Simulation summary

| Crystal | Symmetry | System | Method | Remark | Result | observed |
|---|---|---|---|---|---|---|
| MgHg₂Zn₃Te₆ (magnesium mercury zinc telluride) | Cm, No. 8 | - | PBEsol | - | calculated largest spacing between adjacent energy levels near the Fermi level 0.384 eV; calculated highest occupied to lowest unoccupied eigenvalue gap 0.384 eV | - |
| Ti-Nb-Ir compound Ti₄Nb₄Ir | I4/mmm, No. 139 | (110) face, film 13.6 angstroms in thickness | HSEsol | - | average DOS within approximately ±0.2 eV of the Fermi level 0.997 states/eV per atom | - |
| Zr₅NbC₆ (zirconium niobium carbide) | C2/m, No. 12 | (010) face, film 4.9 angstroms in thickness | PET-OMat-S (machine-learned potential) | - | surface energy per unit area 3.0 J/m2 | - |
| Hf2S3Te | - | As substituting for Te in a sheet, 1 in 6 | GAM | doubtful: it includes the strain energy of another functional's geometry | ΔE_sub 0.9 eV | - |
| monoclinic Ga₂S₃ | Cc, No. 9 | Rh on the Ga site (site 2 of 2), 1/12 substitution | r2SCAN | - | unit-cell edge length a 11.25 Å; cell parameter along the b axis 6.454 Å; cell length c 7.068 Å; average nearest-neighbor distance at the 4-coordinate dopant site 2.303 Å; per-atom volume change ΔV/V0 0.371 % | - |
| Hf2AsP | R-3m | Ta substituting for Hf, 1 in 32 | HSE06 | - | average DOS within approximately ±0.4 eV of the Fermi level 0.329 states/eV per atom | - |
| Hf2Ti3C4 | C2/m | Si substituting for C (next to 1 Hf and 5 Ti), 1 in 12 | LDA | doubtful: it includes the strain energy of another functional's geometry | ΔE_sub 2.7 eV | - |
| RbHgBiBr₆ (rubidium mercury bismuth bromide) | P312, No. 149 | (11-20) face, film 11.0 angstroms in thickness | HSEsol | - | calculated minimum vertical band gap 3.802 eV | - |
| TiPdSi (titanium palladium silicide) | Pnma, No. 62 | - | PBEsol | - | atomic volume 14 Å³/atom | - |
| La-Sc-In compound LaSc₂In₃ | P4/mmm, No. 123 | (101) face, film 10.3 angstroms in thickness | LDA | - | vacuum work function 3.7 eV | - |
| USb (uranium antimonide) | Fm-3m, No. 225 | (001) face, film 9.1 angstroms in thickness | PBEsol+SOC | - | net magnetization 1.1 Bohr magnetons per atom | - |
| BiAlB2O6 | C2 | Cd substituting for Al, 1 in 4 | LDA | - | total magnetic moment per cell 1 μB; largest single-site spin moment (m_max) 0.141 μB | - |
| Y-Ni-Au-In compound Y₃Ni₂AuIn₃ | P-62m, No. 189 | - | PET-OMat-S (machine-learned potential) | - | atomic volume 21 Å³/atom | - |
| Ni-Au compound NiAu₃ | P4/mmm, No. 123 | (110) face, film 6.1 angstroms in thickness | PBEsol | doubtful | average DOS within approximately ±0.2 eV of the Fermi level 1.121 states/eV per atom | - |
| Rb₂CoF₆ (rubidium cobalt fluoride) | Fm-3m, No. 225 | - | PBEsol | doubtful | atomic volume 16 Å³/atom | volume = 16.82 Å³/atom (diffraction) |
| Ti-Rh compound Ti₄Rh₃ | R-3, No. 148 | neutral Ti vacancy (next to 8 Ti), cell size N_atoms = 28 | HISS | - | average DOS within approximately ±0.4 eV of the Fermi level 0.763 states/eV per atom | - |
| Hf₂BTe | R-3m, No. 166 | neutral Te antisite on the B site, cell size N_atoms = 28 | r²SCAN+SOC | - | average DOS within approximately ±0.4 eV of the Fermi level 0.321 states/eV per atom | - |
| Sr₃Ga₂As₄ (strontium gallium arsenide) | C2/c, No. 15 | neutral Ga vacancy, cell size N_atoms = 36 | DD-RSH-CAM | - | calculated largest spacing between adjacent energy levels near the Fermi level 0.570 eV; calculated highest occupied to lowest unoccupied eigenvalue gap 0.455 eV; total magnetic moment per cell 1 μB; largest single-site spin moment (m_max) 0.319 μB | - |
| Zr₂GaC (zirconium gallium carbide) | R-3m, No. 166 | (11-20) face, film 8.2 angstroms in thickness | r2SCAN | - | mean nearest-neighbor separation 2.374 Å; film thickness (nucleus to nucleus) 6.558 Å; minimum distance between any two atoms 2.172 Å | - |
| Sr₄Ti₃O₁₀ (strontium titanium oxide) | I4/mmm, No. 139 | In on the Sr site (9-fold site), 12.5% In-doped | HSE06 | - | calculated largest spacing between adjacent energy levels near the Fermi level 3.392 eV; calculated highest occupied to lowest unoccupied eigenvalue gap 0.000 eV | Sr4Ti3O10 (I4/mmm): band gap = 3.39 eV (film, 49.3 nm, in the basal plane, ellipsometry and reflectivity) |
| Pb₃Sn₂S₃Se₂ | Cm, No. 8 | neutral S antisite on the Se site (next to 3 Pb and 3 Sn), 30-atom supercell, referenced to the pure elements | WC | doubtful: it includes the strain energy of another functional's geometry | E_f 0.0 eV | - |
| Mg-Sc-Ir-Ga compound MgScIr₂Ga₂ | P-3m1, No. 164 | (11-20) face, film 8.7 angstroms in thickness | optB88-vdW | doubtful: it includes the strain energy of another functional's geometry | surface energy per unit area 1.7 J/m2 | - |
| Pd-Au-Sn compound PdAu₂Sn₄ | C2/m, No. 12 | (010) face, film 10.4 angstroms in thickness | HSE06 | doubtful: it includes the strain energy of another functional's geometry | surface energy per unit area 0.8 J/m2 | - |
| Ba₂LaTaO₆ (barium lanthanum tantalum oxide) | R-3, No. 148 | K on the La site, 1/4 substitution | r2SCAN | - | ΔE_sub 9.3 eV | - |